ZrTi2NbSi8 (Pm), under uniaxial strain of +2% in the [100] direction
functional: DFT-r2SCAN
density of states N(E) averaged over approximately EF ± 0.4 eV: 0.335 states/eV per atom
energy difference ΔE with respect to the unstrained lattice: 3.945 meV per atom
uniaxial normal stress (compression negative): 4.119 GPa

MgBi2O5 (Cmcm)
functional: DFT-PBEsol
longest center-to-vertex distance in the O coordination polyhedron: 2.465 Å

ferroelectric LiTaO3 (R3c), (11-20) biaxial strain, ε = -2.4%
functional: DFT (LDA)
mean atomic volume: 10 Å3/atom
experiment: unstrained LiTaO3 (R3c): volume 10.57 Å³/atom (293 K, diffraction)

Mg4SnSiO8 (F-43m)
functional: DFT-PBE
unit-cell parameter a: 8.433 Å
crystal density: 4.120 g/cm^3
nearest-neighbor distance averaged over all atoms: 1.887 Å

B4N3P (Pmm2)
functional: PBE+D3(BJ)
E_form: -0.5 eV atom⁻¹

MnNiF4 (Cmmm)
functional: DFT-PBEsol
remark: not the ground state
E_form: -1.9 eV atom⁻¹

Cu2In3 (C2/m)
functional: PET-MAD-S 1.6 (machine-learned potential)
mean atomic volume: 19 Å3/atom

Sc2AlN3 (Immm)
functional: DFT-r2SCAN
longest center-to-vertex distance in the Sc coordination polyhedron: 2.247 Å

ordered Zr0.25Ti0.75O2 (C2/m), at 6 GPa
functional: DFT (LDA)
mean atomic volume: 10 Å3/atom

W7Ta (C2/m)
functional: GFN1-xTB (tight binding)
mean atomic volume: 17 Å3/atom

Cs2CoSiO4 (Cmc21), spins ferromagnetic
functional: LAK
remark: doubtful: it includes the strain energy of another functional's geometry
E_form: -2.3 eV atom⁻¹

NaLiNb2O6 (R3)
functional: DFT-PBEsol
reciprocal of the direction-averaged inverse hole effective mass: 2.544 m_0

LaNbO4 (P-4m2)
functional: rSCAN
calculated Eg: 1.8 eV
experiment: LaNbO4 (monoclinic fergusonite, C2/c): band gap 4.35 eV (powder, UV-vis diffuse reflectance)

Ruddlesden-Popper Sr2ZrO4, under uniaxial strain of -1.6% in the [001] direction
functional: DFT-PBEsol
reciprocal of the direction-averaged inverse hole effective mass: 1.501 m_0
energy difference ΔE with respect to the unstrained lattice: 2.667 meV per atom
uniaxial normal stress (compression negative): -3.443 GPa

Zn2SiO4 (I-42d), (001) in-plane biaxial strain of +1.5%, no out-of-plane cell relaxation
functional: HSE06@PBE
calculated smallest direct gap: 4.587 eV
experiment: unstrained Zn2SiO4 (willemite, R-3): band gap 5.4 eV

LaOBiTe2 (P4/nmm)
functional: DFT (LDA)
calculated smallest direct gap: 0.733 eV

GaAlB2N4 (P3m1)
functional: DFT-PBEsol
conduction-band effective mass: 0.71 m_0

BeZn3S3Se (P3m1)
functional: PET-OMat-S (machine-learned potential)
E_form: -0.8 eV atom⁻¹

KNbS3 (R3m), under uniaxial strain of +1.5% in the [0001] direction
functional: HSE06@PBE
calculated Eg: 1.5 eV

Fe2NiPdB4 (Pm)
functional: MACE-MPA-0 (machine-learned potential)
mean atomic volume: 9 Å3/atom

AgCoAl (I4mm), (001) biaxial strain, ε = +4.5%
functional: DFT-PBEsol
mean atomic volume: 14 Å3/atom

Pt3PdGeSi3 (Pm), (010) in-plane biaxial strain of +1%, no out-of-plane cell relaxation
functional: DFT-r2SCAN
nearest-neighbor distance averaged over all atoms: 2.438 Å
min. Pd–1NN distance: 2.471 Å
longest center-to-vertex distance in the Pd coordination polyhedron: 3.032 Å

In3GaAs2Bi2 (R3m)
functional: DFT (LDA)
lowest optical phonon frequency at Γ (imaginary shown as negative): 22.79 cm^-1

B2 NiAl (Pm-3m), +1.5% biaxial strain in the (001) plane
functional: EAM (force field)
energy difference ΔE with respect to the unstrained lattice: 2.021 meV per atom
mean biaxial stress (tension positive): 1.980 GPa

ordered SnS0.75Se1.25 (Cm)
functional: rev-vdW-DF2
E_form: -0.4 eV atom⁻¹

Ti2Al3C4 (P63/mmc)
functional: PET-OMAD-S (machine-learned potential)
C44: 160.0 GPa
VRH Poisson's ratio: 0.211
polycrystalline longitudinal sound velocity: 9.963 km s⁻¹
polycrystalline transverse sound velocity: 6.028 km s⁻¹
elastic-constant Debye temperature TD: 901.1 K

wolframite NiWO4, ferromagnetically ordered
functional: DFT-r2SCAN
mean atomic volume: 11 Å3/atom
experiment: NiWO4 (P2/c): volume 10.65 Å³/atom (diffraction)

LuAuGe (P6_3mc), under uniaxial strain of -0.75% in the [11-20] direction
functional: DFT-PBE
remark: doubtful
density of states N(E) averaged over approximately EF ± 0.2 eV: 0.148 states/eV per atom

Ca3HfCAs2 (P-6m2)
functional: DFT-PBEsol
mean atomic volume: 23 Å3/atom

Sc2In3AlN6 (Cm)
functional: DFT (LDA)
conduction-band effective mass: 0.16 m_0

ZrSnS4 (P-4m2), using the ZrSnSe4 cell parameters
functional: DFT-PBEsol
nearest-neighbor distance averaged over all atoms: 2.593 Å
⟨d⟩ from the S site to its 2 NNs: 2.593 Å

fluorite-type LuH2, (001) in-plane biaxial strain of -3%, no out-of-plane cell relaxation
functional: DFT-PBEsol
density of states N(E) averaged over approximately EF ± 0.2 eV: 0.185 states/eV per atom
avg. Fermi velocity vF: 7.327 10⁵ m/s
energy difference ΔE with respect to the unstrained lattice: 14.32 meV per atom
mean biaxial stress (tension positive): -7.520 GPa